Computed values

Ti6ZnBi2 [P-62m], on the lattice of Zr6ZnBi2 | LDA | calculated band gap E_g: 0.00 eV
zinc aluminum tin nitride (ZnAl2SnN4) [Cm] | r2SCAN | hole effective mass m_h* harmonically averaged over directions: 0.618 m_e | relative energy taking the Pm atomic ordering with 46% unlike-species pairs as zero: -24.43 meV atom⁻¹
C4H5N3O5 [P-1], (001) biaxial strain, ε = +1.5% | rVV10 | strain energy: 0.473 meV atom⁻¹ | direction-averaged in-plane stress σ_ip (positive for tension): 0.530 GPa
Sc5Sb4Se [Immm] | PBEsol | calculated band gap E_g: 0.00 eV
C15H10O2 [P-1], pressurized to 1 GPa | r²SCAN+D3(BJ) | unit cell dimension a: 3.631 Å | b: 9.154 Å | cell parameter along the c axis: 14.54 Å | D_calc: 1.577 g/cm3 | mean distance to the closest neighbouring atom: 1.147 Å | minimum first-shell coordination distance d_min of O: 1.017 Å [experimental value: C15H10O2 (P-1): a = 3.89, b = 9.384, c = 14.852 Å (single crystal, 296 K, single-crystal X-ray diffraction, on the paper's own axes)]
Zr3Cr2C2N3 [I4mm] | LDA | D(E) averaged from about 0.2 eV below to about 0.2 eV above E_F: 0.389 states/eV per atom | degree of spin polarisation around E_F: 43.69 % | largest local spin magnetic moment μ_spin: 2.887 μB
bismuth sulfide (Bi2S3) [P31c], (0001) biaxial strain, ε = +1.6% | MGGAC | calculated band gap E_g: 1.72 eV [experimental value: unstrained Bi2S3 (phase not stated): band gap = 1.3 eV (direct, approximate)]
calcium tin chloride (CaSnCl6) [R-3] | PBEsol | bulk modulus K: 21 GPa
NiSnBiSb [Pm] | r2SCAN | calculated band gap E_g: 0.00 eV
α-nickel molybdate [C2/m], ε_biax = +2.4% in the (001) plane, all other strains zero | PBEsol | largest local spin magnetic moment μ_spin: 1.540 μB | strain energy: 12.87 meV atom⁻¹ | direction-averaged in-plane stress σ_ip (positive for tension): 6.738 GPa [experimental value: unstrained NiMoO4 (C2/m): ordered moment = 1.62 μB (for Ni, 1.5 K, neutron powder diffraction)]
zircon-type gadolinium vanadate, +0.5% [110] uniaxial strain | PBEsol | largest local spin magnetic moment μ_spin: 6.784 μB | strain energy: 0.045 meV atom⁻¹ | axial stress under uniaxial loading (tensile positive): 0.243 GPa
Zr-Ga-Al compound Zr3Ga3Al2 [Pmmm], (100) biaxial strain, ε = +1.5% | r2SCAN | longest Ga–X distance (X = first-shell neighbor): 3.222 Å | strain perpendicular to the (100) plane: -1.213 %